With r²SCAN, we obtain for inverse Heusler AlCoMn2 a magnetic moment per atom of 2.00 μ_B/atom. Experimentally, it has a saturation moment per atom of 0.4825 μB (polycrystal, spontaneous magnetisation from isotherms at 2 K up to 10 T).

With GGA-PBEsol, we obtain for FeCoNi6 (space group P4/mmm) a magnetic moment per atom of 1.05 μ_B/atom.

With GGA-PBEsol, we obtain for Co3Ru (space group R-3m) a magnetic moment per atom of 1.03 μ_B/atom.

Calculations on MnO6Sr2Ti (space group Fm-3m) with TPSS yield a magnetic moment per atom of 0.30 μ_B/atom.

With r²SCAN, we obtain for Cs2FeO8S2 (space group R-3m) a magnetic moment per atom of 0.00 μ_B/atom.

Calculations on B6Mg2Mn (space group C2/m) with GGA-PBE yield a magnetic moment per atom of 0.30 μ_B/atom.

With optB88-vdW, we obtain for Pd2Ni5 (space group Immm) (on the lattice of Fe2Ni5) a magnetic moment per atom of 0.54 μ_B/atom.

With SCAN, we obtain for PrHg2 (space group P6/mmm) (+3.6% shear strain between [1-100] and [0001]) (remark: not the ground state; doubtful: it relaxed to a cell whose proportions differ from the given one's by over 8%) a magnetic moment per atom of 0.86 μ_B/atom.

With GGA-PBEsol, we obtain for MnTe2Zn (space group Pmmm) a magnetic moment per atom of 0.00 μ_B/atom.

Calculations on a two-dimensional structure of CdCl4Mn (+2% in-plane uniaxial strain perpendicular to the shortest lattice vector) with r²SCAN yield a magnetic moment per atom of 0.83 μ_B/atom.

With r²SCAN, we obtain for Fe9Mg3O16 (space group C222) a magnetic moment per atom of 0.15 μ_B/atom.

With r²SCAN, we obtain for nickel (Ni) a magnetic moment per atom of 0.75 μ_B/atom. Experiment gives it a saturation moment per atom of 0.606 μB (at absolute zero).

Calculations on D022 GaMn3 (under uniaxial strain of +3% in the [100] direction) with GGA-PBEsol yield a magnetic moment per atom of 0.39 μ_B/atom. In the lab, unstrained GaMn3 (D0_22, I4/mmm) shows a saturation moment per atom of 0.1 μB.

Calculations on iron palladium (FePd) (space group R-3m) with GGA-PBEsol yield a magnetic moment per atom of 1.58 μ_B/atom. Experimentally, Fe0.5Pd0.5 (alloy, Fm-3m) has a saturation moment per atom of 1.586 μB.

With LDA, we obtain for spinel Cr2CuSe4 a magnetic moment per atom of 0.73 μ_B/atom. Experimentally, it has a saturation moment per atom of 0.68 μB (5 K, magnetometry).

Calculations on Co5Ge2Pd3Si2 (space group Pmm2) (4.5 GPa) with r²SCAN yield a magnetic moment per atom of 0.27 μ_B/atom.

With PBE+U, we obtain for HgO4SbV (space group P4_322) a magnetic moment per atom of 0.00 μ_B/atom.

With SCAN, we obtain for MnPd (space group C2/m) a magnetic moment per atom of 0.00 μ_B/atom.

Calculations on H4FeO2Cl2 (space group C2/m) (+1.5% biaxial strain in the (010) plane) with GGA-PBE yield a magnetic moment per atom of 0.44 μ_B/atom. Experimentally, unstrained H4FeO2Cl2 (C2/m) has a saturation moment per atom of 0.4722 μB (in a saturating field, 4 K, static-field magnetization).

Calculations on CrNbN2 (space group R-3m) (at 5 GPa) with r²SCAN (remark: doubtful: it relaxed to a cell whose proportions differ from the given one's by over 8%) yield a magnetic moment per atom of 0.60 μ_B/atom.

Calculations on Pb2TiRuO6 (space group P4/mmm) with GGA-PBE (remark: doubtful) yield a magnetic moment per atom of 0.04 μ_B/atom.

With PBE+U, we obtain for Fe2Mn3O8Ti (space group C2/m) a magnetic moment per atom of 0.21 μ_B/atom. Measurements on Mn1.5FeTi0.5O4 (alloy, Fd-3m) find a saturation moment per atom of 0.243 μB.

Calculations on FeNiSn2 (space group P6/mmm) (at 6 GPa) with GGA-PBE yield a magnetic moment per atom of 0.40 μ_B/atom.

With GGA-PBEsol, we obtain for MnFeCo2 (space group P2/m) (+2.4% biaxial strain in the (010) plane, other dimensions held) a magnetic moment per atom of 2.13 μ_B/atom.

With GGA-PBEsol, we obtain for AsBrFe2 (space group P-6m2) a magnetic moment per atom of 1.00 μ_B/atom.

Calculations on Co3Ag2B2 (space group Pbam) with GGA-PBE yield a magnetic moment per atom of 0.00 μ_B/atom.

Calculations on Sr2GeVO6 (space group P-3m1) with GGA-PBEsol yield a magnetic moment per atom of 0.10 μ_B/atom.

Calculations on Cr3Te4 (space group C2/m) with GGA-PBE yield a magnetic moment per atom of 1.43 μ_B/atom. Measurements on it find a saturation moment per atom of 0.857 μB (approximate, printed per Cr atom).

With GGA-PBEsol, we obtain for ordered MnS0.5Se0.5 (space group R-3m) (+1.2% isotropic strain within the (11-20) plane) (remark: not the ground state) a magnetic moment per atom of 2.10 μ_B/atom.

Calculations on CoFe3NiPd (space group Amm2) ([001] axis strained by +1.5%, remaining dimensions unchanged) with GGA-PBEsol yield a magnetic moment per atom of 1.74 μ_B/atom.

With GGA-PBEsol, we obtain for Co2Fe3Mn (space group P-3m1) (+1.5% isotropic strain within the (0001) plane) a magnetic moment per atom of 2.11 μ_B/atom.

Calculations on B2PrRu3 (space group P6/mmm) (-3% isotropic strain within the (0001) plane) with GGA-PBEsol yield a magnetic moment per atom of 0.01 μ_B/atom.